1. beta-K2SO4: r2SCAN meta-GGA (remark: without LO-TO splitting) highest-frequency Γ mode without LO–TO splitting 1164 cm-1 [observed: highest zone-centre phonon = 1146 cm⁻¹ (powder, Raman)]
2. RbNaTa2O6 (space group Amm2): r2SCAN meta-GGA (remark: without LO-TO splitting) highest-frequency Γ mode without LO–TO splitting 866 cm-1
3. CsTa(PO4)2 (space group C2/m): r2SCAN meta-GGA (remark: without LO-TO splitting) highest-frequency Γ mode without LO–TO splitting 1291 cm-1
4. Sr2H3I (space group P-3m1, no. 164): r²SCAN+rVV10 (remark: without LO-TO splitting) highest-frequency Γ mode without LO–TO splitting 983 cm-1
5. PbSe (space group Cmcm, no. 63): r²SCAN+rVV10 (remark: without LO-TO splitting) highest-frequency Γ mode without LO–TO splitting 144 cm-1
6. HgMoO4 (space group C2/c, no. 15): r2SCAN meta-GGA (remark: without LO-TO splitting) highest-frequency Γ mode without LO–TO splitting 932 cm-1
7. PbC4O4 (space group I4/mcm, no. 140): r²SCAN+rVV10 (remark: without LO-TO splitting) highest-frequency Γ mode without LO–TO splitting 1809 cm-1
8. RbTaO3 (space group Pm-3m, no. 221): r2SCAN meta-GGA (remark: without LO-TO splitting) highest-frequency Γ mode without LO–TO splitting 487 cm-1
9. Li2WO4·H2O (space group P21): r2SCAN meta-GGA (remark: without LO-TO splitting) highest-frequency Γ mode without LO–TO splitting 3731 cm-1
10. KBO2 (space group R-3m, no. 166): HSE06 hybrid DFT (remark: without LO-TO splitting) highest-frequency Γ mode without LO–TO splitting 2017 cm-1
11. Hg2Te3O8 (space group C2/c, no. 15): HSE06 hybrid DFT (remark: without LO-TO splitting) highest-frequency Γ mode without LO–TO splitting 761 cm-1
12. Na3TeF (space group P63/mmc): r2SCAN meta-GGA (remark: without LO-TO splitting) highest-frequency Γ mode without LO–TO splitting 322 cm-1
13. Ni2Sc2Se3 (space group Imm2): r2SCAN meta-GGA (remark: without LO-TO splitting) highest-frequency Γ mode without LO–TO splitting 268 cm-1
14. Bi2ZrO4Cl2 (space group P4/mmm, no. 123): r²SCAN+rVV10 (remark: without LO-TO splitting) highest-frequency Γ mode without LO–TO splitting 620 cm-1
15. K2BiScTe4 (space group P2/m, no. 10): r2SCAN meta-GGA (remark: without LO-TO splitting) highest-frequency Γ mode without LO–TO splitting 203 cm-1
16. ZnBe2Cl6 (space group Ccce, no. 68): r²SCAN+rVV10 (remark: without LO-TO splitting) highest-frequency Γ mode without LO–TO splitting 654 cm-1
17. CsTlO2 (space group R-3m, no. 166): r2SCAN meta-GGA (remark: without LO-TO splitting) highest-frequency Γ mode without LO–TO splitting 717 cm-1
18. B2O3 (space group P32): DFT (PBEsol) (remark: without LO-TO splitting) highest-frequency Γ mode without LO–TO splitting 1262 cm-1
19. Na2BeZnP2 (space group Ibam): r2SCAN meta-GGA (remark: without LO-TO splitting) highest-frequency Γ mode without LO–TO splitting 485 cm-1
20. Ca3Ti2O7 (space group Cmc21): r2SCAN meta-GGA (remark: without LO-TO splitting) highest-frequency Γ mode without LO–TO splitting 805 cm-1
21. K3Nb3W2O15 (space group Cmm2, no. 35): r2SCAN meta-GGA (remark: without LO-TO splitting) highest-frequency Γ mode without LO–TO splitting 946 cm-1
22. Ca(N3)2 (space group Ccce, no. 68): r2SCAN meta-GGA (remark: without LO-TO splitting) highest-frequency Γ mode without LO–TO splitting 2209 cm-1
23. K2W4O13 (space group P6): r2SCAN meta-GGA (remark: without LO-TO splitting) highest-frequency Γ mode without LO–TO splitting 991 cm-1
24. zinc-blende GaSb: r²SCAN+rVV10 (remark: without LO-TO splitting) highest-frequency Γ mode without LO–TO splitting 227 cm-1 [observed: highest zone-centre phonon = 225.6 cm⁻¹ (zinc blende, Raman scattering)]
25. CsAgZrSe3 (space group Cmcm): r²SCAN+rVV10 (remark: without LO-TO splitting) highest-frequency Γ mode without LO–TO splitting 218 cm-1
26. NaLiCu2O4 (space group P-1, no. 2): r2SCAN meta-GGA (remark: without LO-TO splitting) highest-frequency Γ mode without LO–TO splitting 678 cm-1
27. RbNaMg2F6 (space group Cmc21): r2SCAN meta-GGA (remark: without LO-TO splitting) highest-frequency Γ mode without LO–TO splitting 505 cm-1
28. CsLuO2 (space group P63/mmc): HSE06 hybrid DFT (remark: without LO-TO splitting) highest-frequency Γ mode without LO–TO splitting 486 cm-1
29. Na3PO4 (space group I-42m, no. 121): r²SCAN+rVV10 (remark: without LO-TO splitting) highest-frequency Γ mode without LO–TO splitting 1006 cm-1
30. BiMgO(BO3) (space group Pnma): HSE06 hybrid DFT (remark: without LO-TO splitting) highest-frequency Γ mode without LO–TO splitting 1366 cm-1
31. NaAu3Te2 (space group R-3m): r2SCAN meta-GGA (remark: without LO-TO splitting) highest-frequency Γ mode without LO–TO splitting 207 cm-1
32. MgGeTe2 (space group R-3m, no. 166): r²SCAN+rVV10 (remark: without LO-TO splitting) highest-frequency Γ mode without LO–TO splitting 215 cm-1